Computed values

- SrCr2As2 (I4/mmm): OFR2 (remark: not the ground state) electronic DOS in a window of about ±0.4 eV centered on the Fermi energy 0.625 states/eV per atom, degree of spin polarisation around EF -16.46 %, largest local spin magnetic moment μ_spin 2.649 Bohr magnetons; vs measured: ordered moment 1.9 μB (polycrystal, for Cr, 12 K, neutron powder diffraction)
- Ag1 Au1 Ba2 Sb2 (No. 187): GGA-PBEsol electronic DOS in a window of about ±0.4 eV centered on the Fermi energy 0.168 states/eV per atom
- Al1 In2 Sc3 (No. 123), Ge on the In site, 1 out of 8: HSE06 hybrid DFT electronic DOS in a window of about ±0.4 eV centered on the Fermi energy 0.599 states/eV per atom
- delta′-dititanium nitride, Zr on the Ti site, 1 out of 20: HSE06 hybrid DFT electronic DOS in a window of about ±0.4 eV centered on the Fermi energy 0.306 states/eV per atom
- Fe4 P2 Sc1 (No. 136): HSE06 hybrid DFT electronic DOS in a window of about ±0.4 eV centered on the Fermi energy 0.274 states/eV per atom, degree of spin polarisation around EF -40.49 %, largest local spin magnetic moment μ_spin 2.963 Bohr magnetons
- B20 NiSi (P213), Rh substituting for Si, 1 in 16: DFT-LDA electronic DOS in a window of about ±0.4 eV centered on the Fermi energy 0.347 states/eV per atom
- Au2 K1 Te2 Tl1 (No. 164), neutral vacancy on the Tl sublattice, supercell size: 24 atoms: r2SCAN meta-GGA electronic DOS in a window of about ±0.4 eV centered on the Fermi energy 0.120 states/eV per atom
- Hf1 Mo1 S6 Zr1 (No. 149): DFT-LDA electronic DOS in a window of about ±0.4 eV centered on the Fermi energy 0.624 states/eV per atom, Voigt–Reuss–Hill shear modulus 40.63 GPa, Young's modulus (Voigt–Reuss–Hill average) 98.03 GPa, frequency of the highest optical mode at Γ in the computed cell 364.1 cm⁻¹, Poisson's ratio (Voigt–Reuss–Hill average) 0.206
- Co2ZrSi2 (I4/mmm): vdW-DF3-opt1 electronic DOS in a window of about ±0.4 eV centered on the Fermi energy 0.562 states/eV per atom
- Ba4 La1 O12 Ru3 (No. 12): r2SCAN meta-GGA electronic DOS in a window of about ±0.4 eV centered on the Fermi energy 0.315 states/eV per atom, degree of spin polarisation around EF -31.27 %, largest local spin magnetic moment μ_spin 1.401 Bohr magnetons
- rock-salt InP (Fm-3m), Hf substituting for In, 25% Hf: HSE06 hybrid DFT electronic DOS in a window of about ±0.4 eV centered on the Fermi energy 0.160 states/eV per atom
- Cr1 Pd6 Sn1 (No. 123), neutral vacancy on the Sn sublattice, supercell size: 32 atoms: GGA-PBEsol electronic DOS in a window of about ±0.4 eV centered on the Fermi energy 1.043 states/eV per atom, degree of spin polarisation around EF 39.35 %, M_tot per cell 9.835 Bohr magnetons, largest local spin magnetic moment μ_spin 2.762 Bohr magnetons
- Ga1 Mg3 Sn4 Sr2 (No. 115), neutral B at an interstitial site, supercell size: 30 atoms: BEEF-vdW electronic DOS in a window of about ±0.4 eV centered on the Fermi energy 0.318 states/eV per atom
- Mo3 S2 Se6 Ti1 (No. 8), N on the S site (next to 3 Mo), 1 out of 4: DFT-LDA electronic DOS in a window of about ±0.4 eV centered on the Fermi energy 0.397 states/eV per atom
- Ag2 Ge1 Si1 Te4 (No. 42): GGA-PBEsol (remark: doubtful: the average over energy may be far from the value at the Fermi level itself, and can even change the other way) electronic DOS in a window of about ±0.4 eV centered on the Fermi energy 0.145 states/eV per atom
- D019 Ti3Sn (P63/mmc), Pt substituting for Sn, 1 in 6: HSEsol+SOC electronic DOS in a window of about ±0.4 eV centered on the Fermi energy 0.709 states/eV per atom